First-principles data

When ordered Ga0.5Al0.5Se0.5S0.5 in P3m1, no. 156 (biaxially strained by -1.2% in the (0001) plane) is calculated with HSE06@PBE, the calculated E_g^dir is 2.834 eV.
We ran DFT (PBE) on SnS2 in I-42d, no. 122 (remark: without LO-TO splitting) and found that its highest phonon wavenumber at q = 0 (without LO–TO splitting) is 338 cm^-1. Measurements on SnS2 (P-3m1) find a highest zone-centre phonon of 339 cm⁻¹ (single crystal, room-temperature far-infrared reflectivity).
We ran DFT (PBEsol) on cubic LaAlO3 in Pm-3m, no. 221 (biaxially strained by -1% in the (111) plane) and found that its electron effective mass is 0.53 mₑ.
We ran r2SCAN meta-GGA on CaAlGe in P-6m2, no. 187 (remark: doubtful: the smearing may have much effect on the result) and found that its minimum optical phonon frequency ω_min at the Γ point (imaginary modes negative) is 53.62 cm^-1.
We ran B3LYP on Cs3BrI2 in I4/mmm, no. 139 and found that its calculated E_g^dir is 5.342 eV.
We ran PET-OMat-S (machine-learned potential) on LiAg2 in P6/mmm, no. 191 and found that its minimum optical phonon frequency ω_min at the Γ point (imaginary modes negative) is -53.51 cm^-1.
We ran HSE06@PBE on Sr2NbInO6 in Fm-3m, no. 225 (pressure: 1.5 GPa) and found that its calculated E_gap is 5.66 eV.
We ran HSE06 hybrid DFT on Ge2InGaS5 in P3m1, no. 156 (remark: doubtful: the step to a band edge, which was taken from another method's bands, may not hold here) and found that its calculated E_g^dir is 1.125 eV.